With hybrid DFT (HSE06), we obtain for Pb2MgSnTe4 (R3m) (+1% biaxial strain in the (11-20) plane) a cell length a of 4.506 Å, a cell parameter along the c axis of 44.42 Å, a ρ of 6.877 g cm⁻³, an average distance from each atom to its closest neighbor of 3.108 Å, a shortest bond length from Te to its first coordination sphere of 2.985 Å and a largest Te–ligand distance in the first coordination shell of 3.341 Å.
Calculations on CdSnSeO6 (P312) with DFT (r2SCAN) yield a cell length a of 5.121 Å, a cell parameter along the c axis of 4.806 Å, a ρ of 6.179 g cm⁻³ and an average distance from each atom to its closest neighbor of 1.897 Å.
Calculations on HIrS2 (P3m1) with hybrid DFT (HSE06) yield a cell length a of 3.617 Å, a cell parameter along the c axis of 5.718 Å, a ρ of 6.598 g cm⁻³ and an average distance from each atom to its closest neighbor of 1.860 Å.
With DFT (r2SCAN), we obtain for Ba2MgS2Br2 (I4/mmm) a cell length a of 4.967 Å, a cell parameter along the c axis of 16.71 Å, a ρ of 4.213 g cm⁻³, an average distance from each atom to its closest neighbor of 2.832 Å, a shortest bond length from Mg to its first coordination sphere of 2.483 Å and a largest Mg–ligand distance in the first coordination shell of 2.483 Å.
Calculations on ordered Sn0.1Si0.4Ge0.5 (R3m) with DFT (r2SCAN) yield a cell length a of 3.999 Å, a cell parameter along the c axis of 49.16 Å, a ρ of 4.348 g cm⁻³ and an average distance from each atom to its closest neighbor of 2.417 Å.
Calculations on alpha-stannous sulfide (Pnma) (-1% uniaxial strain parallel to [001]) with DFT (r2SCAN) yield a cell length a of 11.42 Å, a lattice parameter b of 3.970 Å, a cell parameter along the c axis of 4.505 Å, a ρ of 4.903 g cm⁻³, an average distance from each atom to its closest neighbor of 2.631 Å and a shortest bond length from S to its first coordination sphere of 2.631 Å. As measured, SnS (Pnma) has a = 11.2, b = 3.987, c = 4.334 Å (diffraction, on the paper's own axes). As measured, unstrained SnS (orthorhombic, Pnma) has a density of 5.08 g/cm³.
Calculations on ordered Sn0.25Ge0.75 (R3m) (under biaxial strain of +1.5% in the (0001) plane) with DFT (r2SCAN) yield a cell length a of 4.242 Å, a cell parameter along the c axis of 20.38 Å, a ρ of 5.280 g cm⁻³, an average distance from each atom to its closest neighbor of 2.525 Å, a shortest bond length from Sn to its first coordination sphere of 2.619 Å and a largest Sn–ligand distance in the first coordination shell of 2.657 Å.
Calculations on Li2YAlSe2S2 (C2) with hybrid DFT (HSE06) (remark: doubtful: two programs disagree under PBEsol) yield a cell length a of 12.51 Å.
Calculations on ordered Sc0.5Al0.5N (P4/mmm) with hybrid DFT (HSE06) yield a cell length a of 3.044 Å, a cell parameter along the c axis of 4.312 Å, a ρ of 4.155 g cm⁻³, an average distance from each atom to its closest neighbor of 2.152 Å, a shortest bond length from Sc to its first coordination sphere of 2.152 Å and a largest Sc–ligand distance in the first coordination shell of 2.156 Å.
With DFT (r2SCAN), we obtain for La6As2SbBi3 (C2/m) a cell length a of 20.02 Å, a lattice parameter b of 4.580 Å, a cell parameter along the c axis of 9.201 Å, a ρ of 7.014 g cm⁻³, an average distance from each atom to its closest neighbor of 3.183 Å and a lattice parameter β (conventional cell) of 103.5 °.
Calculations on magnesium carbodiimide (R-3m) (under 16 GPa) with DFT (r2SCAN) yield a cell length a of 3.078 Å, a cell parameter along the c axis of 13.95 Å, a ρ of 2.799 g cm⁻³, an average distance from each atom to its closest neighbor of 1.434 Å, a shortest bond length from N to its first coordination sphere of 1.214 Å and a largest N–ligand distance in the first coordination shell of 1.214 Å. Measurements on MgCN2 (R-3m) at ambient pressure find a = 3.273, c = 14.128 Å (powder X-ray diffraction).
With DFT (r2SCAN), we obtain for PbCO2Cl (C2/m) (under biaxial strain of +1% in the (010) plane) a cell length a of 5.990 Å, a lattice parameter b of 5.876 Å, a cell parameter along the c axis of 9.568 Å, a ρ of 5.681 g cm⁻³, an average distance from each atom to its closest neighbor of 1.849 Å and a shortest bond length from Pb to its first coordination sphere of 2.495 Å. In experiments on PbCO2Cl (C2/m), a = 5.941, b = 5.871, c = 9.421 Å (powder X-ray diffraction, on the paper's own axes).
With r2SCAN+D3(BJ), we obtain for Pt3Se4Te2 (P3m1) (+0.8% uniaxial strain along [11-20]) a cell length a of 3.851 Å, a cell parameter along the c axis of 15.28 Å, a ρ of 9.735 g cm⁻³, an average distance from each atom to its closest neighbor of 2.572 Å, a shortest bond length from Se to its first coordination sphere of 2.539 Å and a largest Se–ligand distance in the first coordination shell of 2.573 Å.
With HSE06+D3, we obtain for perfluoromethane phase II (under 2 GPa) (remark: doubtful: the pseudopotential, basis or grid may have caused an error) a cell length a of 8.121 Å, a lattice parameter b of 4.048 Å, a cell parameter along the c axis of 7.874 Å, a ρ of 2.577 g cm⁻³ and a relative volume change of -15.50 %. Experiment gives CF4 (C2/c) a = 8.435, b = 4.32, c = 8.48 Å (diffraction, on the paper's own axes).
With DFT (r2SCAN), we obtain for ordered Mg0.4Cd0.4Hg0.2Te (Imm2) a cell length a of 4.629 Å, a lattice parameter b of 23.09 Å, a cell parameter along the c axis of 6.490 Å, a ρ of 5.322 g cm⁻³, an average distance from each atom to its closest neighbor of 2.810 Å and a shortest bond length from Hg to its first coordination sphere of 2.850 Å.
Calculations on NaBeAs (P4/nmm) with DFT (r2SCAN) yield a cell length a of 3.888 Å, a cell parameter along the c axis of 6.834 Å, a ρ of 3.437 g cm⁻³, an average distance from each atom to its closest neighbor of 2.552 Å and an average distance between As and its 4 nearest neighbours of 2.353 Å. When NaBeAs (Ni2In type, P63/mmc) is measured, the density is 3.16 g/cm³ (directly measured density).
With DFT (r2SCAN), we obtain for ordered In0.25Ga0.75N (I-42m) a cell length a of 4.629 Å, a cell parameter along the c axis of 9.201 Å, a ρ of 6.401 g cm⁻³ and an average distance from each atom to its closest neighbor of 1.976 Å.
Calculations on BC8 elemental silicon (-1.2% uniaxial strain parallel to [111]) with DFT (r2SCAN) yield a cell length a of 6.627 Å, a ρ of 2.564 g cm⁻³, an average distance from each atom to its closest neighbor of 2.315 Å, a shortest bond length from Si to its first coordination sphere of 2.314 Å, a largest Si–ligand distance in the first coordination shell of 2.391 Å and an average lateral strain of 0.234 %. When Si (Si-III (gamma), cubic, Ia-3) is measured, the density is 2.559 g/cm³ (metastable, after pressure release). When unstrained Si (Ia-3) is measured, a = 6.636 Å (powder).
Calculations on N2S3O2 (C2/c) with rVV10 (remark: doubtful) yield a cell length a of 16.16 Å and a lattice parameter b of 4.451 Å. In the lab, it shows a = 16.329, b = 4.518 Å (X-ray structure determination, on the paper's own axes).
With DFT (r2SCAN), we obtain for TaAu (P4/nmm) a cell length a of 2.876 Å, a cell parameter along the c axis of 8.510 Å, a ρ of 17.83 g cm⁻³, an average distance from each atom to its closest neighbor of 2.876 Å, a shortest bond length from Au to its first coordination sphere of 2.876 Å and a largest Au–ligand distance in the first coordination shell of 3.001 Å.
With DFT (r2SCAN), we obtain for V3Cr (P4/mmm) a cell length a of 2.928 Å, a cell parameter along the c axis of 5.925 Å, a ρ of 6.697 g cm⁻³ and an average distance from each atom to its closest neighbor of 2.529 Å.
With DFT (r2SCAN), we obtain for LiLa2AuO2Te2 (P-4m2) (+1.5% biaxial strain in the (001) plane) a cell length a of 4.303 Å, a cell parameter along the c axis of 9.522 Å, a ρ of 7.241 g cm⁻³, an average distance from each atom to its closest neighbor of 2.617 Å, a shortest bond length from Te to its first coordination sphere of 2.805 Å and a largest Te–ligand distance in the first coordination shell of 2.805 Å.
With r2SCAN+D3(BJ), we obtain for bismuth selenide bromide (P21/m) a cell length a of 6.362 Å, a lattice parameter b of 4.140 Å, a cell parameter along the c axis of 7.309 Å, a ρ of 6.347 g cm⁻³, an average distance from each atom to its closest neighbor of 2.898 Å and an average distance between Br and its 3 nearest neighbours of 3.083 Å. As measured, BiSeBr (Pnma) has a density of 6.94 g/cm³ (298 K, X-ray).
Calculations on Ag2BiAsO6 (C2) with DFT (r2SCAN) yield a cell length a of 5.380 Å, a lattice parameter b of 9.152 Å, a cell parameter along the c axis of 6.173 Å, a ρ of 7.200 g cm⁻³, an average distance from each atom to its closest neighbor of 1.974 Å and a lattice parameter β (conventional cell) of 115.3 °.